Calculated properties

r2SCAN+rVV10 run on FeTe (Cmme) finished: volume = 25.1 Å³ per atom [measured: FeTe (P63/mmc): volume 17.67 Å³/atom (diffraction)]
r2SCAN meta-GGA run on Ag6In (R-3) finished: volume = 18.1 Å³ per atom
r2SCAN meta-GGA run on Ag2SnSe3 (Cmc2_1, No. 36) finished: volume = 27.9 Å³ per atom
HSEsol run on Mg11Cd4ZnTe16 (I-42m, No. 121) finished: volume = 33.0 Å³ per atom
r2SCAN+rVV10 run on NaSr8Mn15Sb16 (Cm, No. 8) finished: volume = 28.0 Å³ per atom
r2SCAN meta-GGA run on Hf15MoO32 (P1, No. 1) finished: volume = 11.5 Å³ per atom
r2SCAN+rVV10 run on CaAg2Bi2 (P4/nmm, No. 129) finished: volume = 27.0 Å³ per atom
r2SCAN meta-GGA run on MgNi6Ga6 (Immm) finished: volume = 13.0 Å³ per atom
r2SCAN meta-GGA run on zincblende InP finished: volume = 25.8 Å³ per atom [measured: volume 25.27 Å³/atom (diffraction)]
r2SCAN meta-GGA run on As5Se8 (F-43m, No. 216) finished: volume = 26.4 Å³ per atom
r2SCAN meta-GGA run on TlAg23S8F8 (P1) finished: volume = 18.1 Å³ per atom
r2SCAN+rVV10 run on Ir2VTe2 (Pbam, No. 55) finished: volume = 20.1 Å³ per atom
r2SCAN meta-GGA run on Ba2PbO3 (P-1, No. 2) finished: volume = 22.4 Å³ per atom
r2SCAN meta-GGA run on chalcopyrite CuInSe2 (I-42d) finished: volume = 24.6 Å³ per atom [measured: volume 24.24 Å³/atom (diffraction)]
r2SCAN meta-GGA run on wurtzstannite Cu2ZnGeS4 finished: volume = 18.5 Å³ per atom
r2SCANh run on InAl7Te16O44 (P1) finished: volume = 14.6 Å³ per atom
r2SCAN meta-GGA run on HfPd12Sn3 (P4/mmm, No. 123) finished: volume = 16.0 Å³ per atom
r2SCAN+U run on Mg7FeVMo15O56 (P1) finished: volume = 15.0 Å³ per atom
r2SCAN+U run on LuNiO3 perovskite (P2_1/c, No. 14) finished: volume = 10.3 Å³ per atom [measured: volume 10.31 Å³/atom (diffraction)]
r2SCAN meta-GGA run on NbV4Ni4P4 (I4/m) finished: volume = 12.1 Å³ per atom
r2SCAN+U+rVV10 run on MnGe2Se4 (R-3m, No. 166) finished: volume = 21.8 Å³ per atom
r2SCAN meta-GGA run on Na2LiCl3 (P-3m1, No. 164) finished: volume = 20.2 Å³ per atom
r2SCAN+rVV10 run on Al2SeO6 (Pnnm) finished: volume = 9.3 Å³ per atom
r2SCAN+rVV10 run on Hg4ZnTeS4 (I-4m2) finished: volume = 25.9 Å³ per atom
r2SCAN meta-GGA run on Ga2Al2GeO8 (C2/m, No. 12) finished: volume = 10.3 Å³ per atom
r2SCAN meta-GGA run on La2Cu2Sn (P4/mbm) finished: volume = 23.8 Å³ per atom
r2SCAN meta-GGA run on γ-MoC (P-6m2) finished: volume = 10.3 Å³ per atom
r2SCAN meta-GGA run on Ga4SiO8 (C2/m, No. 12) finished: volume = 10.4 Å³ per atom
r2SCAN meta-GGA run on Zr5CuPb3 (P6_3/mcm, No. 193) finished: volume = 21.9 Å³ per atom
B3LYP run on LaBiO3 (R3c, No. 161) finished: volume = 20.1 Å³ per atom
HSEsol run on Ca7Ag16BSe16 (Cm, No. 8) finished: volume = 22.4 Å³ per atom
r2SCAN meta-GGA run on SrGaTaO5 (C2/c, No. 15) finished: volume = 13.6 Å³ per atom